First-principles data

Nb2HfCN2(10-10) (space group P-3m1, trigonal), 5.5 Å thick layer by vdW-DF-C09 → computed energy band gap 0.00 eV
zinc-blende ZnS (space group F-43m) by PBE0@PBE → computed energy band gap 4.15 eV; vs observed: band gap 3.6 eV (sphalerite)
HfZrO4 (space group Pmmn), (100) surface, 3.6 Å film by DFT (PBEsol) → computed energy band gap 3.66 eV
Sc2Ge2Se5 (space group P-3m1, trigonal), two-dimensional crystal, 1-layer by hybrid DFT (HSE06) → computed energy band gap 1.35 eV
pyrite-type ruthenia by RPBE → computed energy band gap 0.00 eV; vs observed: RuO2 (P42/mnm): band gap 0 eV (a metal, no gap)
wurtzite cadmium monosulfide(10-10), 14.3 Å thick layer by DFT (PBEsol) → computed energy band gap 1.34 eV; vs observed: bulk CdS (P63mc): band gap 2.42 eV
Sn4SO3, two-dimensional crystal by hybrid DFT (HSE06) → computed energy band gap 2.50 eV
LiGaO2 (space group P4/mmm) by DFT (r2SCAN) → computed energy band gap 1.48 eV; vs observed: LiGaO2 (Pna21): band gap 5.6 eV (powder, optical band gap)
wurtzite ZnTe (space group P63mc), (11-20) surface, 4.3 Å film by DFT (PBEsol) → computed energy band gap 2.75 eV; vs observed: ZnTe (P63mc): optical gap 3.13 eV (nanostructure, 1.5 nm, (11-20) face, UV-Vis absorption)
Si5C3Ge2 (space group C2) by hybrid DFT (HSE06) → computed energy band gap 1.17 eV
hexagonal close-packed zinc metal(0001), 16.8 Å thick layer by DFT (PBE) → computed energy band gap 0.00 eV; vs observed: bulk Zn (P63/mmc): band gap 0 eV (a metal, no gap)
wolframite indium orthotantalate by hybrid DFT (HSE06) → computed energy band gap 5.30 eV
zinc-blende boron monophosphide (space group F-43m, cubic) by SCAN → computed energy band gap 1.49 eV; vs observed: band gap 2.0 eV (300 K)
Pb4AgO4Cl (space group P4/n, tetragonal) by rev-vdW-DF2 → computed energy band gap 2.17 eV
trilithium arsenide(111) (space group Pm-3m, cubic), 9.1 Å thick layer by DFT (r2SCAN) → computed energy band gap 0.00 eV
Si (space group C2/m) by HSE06@PBE → computed energy band gap 0.75 eV; vs observed: Si (adamantine, Fd-3m): band gap 1.12 eV (300 K)
Ga3Al3PN5 (space group P1, triclinic) by HSE06@PBE → computed energy band gap 2.77 eV
WCoP(001) (space group Pnma, orthorhombic), 6.7 Å thick layer by DFT (r2SCAN) → computed energy band gap 0.00 eV
B2 ZrRu (space group Pm-3m), (110) surface, 13.7 Å film by DFT (LDA) → computed energy band gap 0.00 eV
ordered Ga0.5Al0.5N(11-20) (space group P3m1, trigonal), 7.9 Å thick layer by PBE0@PBE → computed energy band gap 4.14 eV
aluminium antimonide(100) (space group I-4m2, tetragonal), 21.7 Å thick layer by DFT (PBEsol) → computed energy band gap 0.00 eV; vs observed: bulk AlSb (zincblende, F-43m): band gap 1.6 eV (0 K)
sodium bismuth disulfide (space group R-3m, rhombohedral) by hybrid DFT (HSE06) → computed energy band gap 2.16 eV; vs observed: NaBiS2 (alloy, Fm-3m): band gap 1.4 eV (nanostructure, optical absorption)
PdPtSe2S2(001) (space group P21/c, monoclinic), 8.4 Å thick layer by DFT (PBEsol) → computed energy band gap 0.00 eV
ordered LaAl0.5Ga0.5O3 (space group R-3, rhombohedral) by rSCAN → computed energy band gap 4.88 eV